Calculated properties

L12 PdNi3
functional: DFT-PBEsol
remark: without LO-TO splitting
top optical phonon: 275 cm-1

Sn2GeSiO8 (P2/m)
functional: rigid-ion Morse (force field)
remark: without LO-TO splitting
top optical phonon: 928 cm-1

Zn5SSe3Te (Imm2)
functional: Stillinger-Weber (force field)
remark: without LO-TO splitting
top optical phonon: 428 cm-1

TiAl2 (Cmmm, no. 65), under uniaxial strain of -2.4% in the [100] direction
functional: PET-OMat-S (machine-learned potential)
remark: without LO-TO splitting
top optical phonon: 353 cm-1

chalcopyrite AgInSe2, ε_biax = -2% in the (001) plane
functional: PET-OMat-S (machine-learned potential)
remark: without LO-TO splitting
top optical phonon: 195 cm-1
measured: unstrained AgInSe2 (I-42d): highest zone-centre phonon = 219 cm⁻¹ (single crystal, polarised far-infrared reflectivity at room temperature)

SrBiO2I (Cmcm, no. 63)
functional: PET-OMAD-S (machine-learned potential)
remark: without LO-TO splitting
top optical phonon: 508 cm-1

Al3InN4 (C2/m)
functional: DFT-PBE
remark: without LO-TO splitting
top optical phonon: 698 cm-1

TiCo2Hg (Fm-3m)
functional: PET-OMat-S (machine-learned potential)
remark: without LO-TO splitting
top optical phonon: 205 cm-1

BeZnSeTe (Pmm2), +2.4% biaxial strain in the (100) plane
functional: PBE+D3(BJ)
remark: without LO-TO splitting
top optical phonon: 412 cm-1

SrGaGeH (P3m1, no. 156), ε_biax = +1% in the (10-10) plane
functional: DFT (r2SCAN)
remark: without LO-TO splitting
top optical phonon: 1176 cm-1

ordered W0.5Mo0.5SSe (P-6m2, no. 187)
functional: GFN1-xTB (tight binding)
remark: doubtful: it relaxed to a cell whose proportions differ from the given one's by over 8%; without LO-TO splitting
top optical phonon: 398 cm-1

Ag2GeO3 (Cmc21, no. 36)
functional: MACE-MPA-0 (machine-learned potential)
remark: without LO-TO splitting
top optical phonon: 706 cm-1

BaCdPF (P4/nmm, no. 129), ε_biax = +1.5% in the (001) plane
functional: DFT (LDA)
remark: without LO-TO splitting
top optical phonon: 294 cm-1

HgZnSSe (R3m), +3% biaxial strain in the (0001) plane, other dimensions held
functional: CHGNet 0.3.0 (machine-learned potential)
remark: without LO-TO splitting
top optical phonon: 174 cm-1

ordered AlP0.75As0.25 (I-42m, no. 121)
functional: MACE-MPA-0 (machine-learned potential)
remark: without LO-TO splitting
top optical phonon: 409 cm-1

SiC (P63/mmc, no. 194)
functional: DFT (LDA)
remark: without LO-TO splitting
top optical phonon: 1024 cm-1
measured: SiC (3-layer polytype, F-43m): highest zone-centre phonon = 795 cm⁻¹ (Raman)

PbSb (Fm-3m, no. 225), cell parameters taken from PbBi
functional: DFT-PBE
remark: without LO-TO splitting
top optical phonon: 51 cm-1

Cd2PI (P3m1), +2% uniaxial strain along [11-20]
functional: DFT-PBEsol
remark: without LO-TO splitting
top optical phonon: 300 cm-1

Al8P7As (Cm)
functional: GFN1-xTB (tight binding)
remark: without LO-TO splitting
top optical phonon: 389 cm-1

β-InSe
functional: DFT (LDA)
remark: without LO-TO splitting
top optical phonon: 229 cm-1
measured: highest zone-centre phonon = 226.7 cm⁻¹ (single crystal, Raman)

C, 2D sheet, +0.5% in-plane uniaxial strain perpendicular to the shortest lattice vector
functional: GFN1-xTB (tight binding)
remark: doubtful: the k-mesh, or the interpolation on it, may be too coarse; without LO-TO splitting
top optical phonon: 1510 cm-1

ordered In0.5Ga0.25Al0.25N (Pm, no. 6)
functional: DFT-PBEsol
remark: without LO-TO splitting
top optical phonon: 694 cm-1

ordered CdSe0.5Te0.5 (P3m1, no. 156), pressure: 2 GPa
functional: bond-order (force field)
remark: without LO-TO splitting
top optical phonon: 225 cm-1

Li4NH (I41/a), +2% biaxial strain in the (100) plane, other dimensions held
functional: DFT-PBEsol
remark: without LO-TO splitting
top optical phonon: 869 cm-1
measured: unstrained Li4NH (I41/a): highest zone-centre phonon = 775 cm⁻¹ (powder, Raman spectroscopy)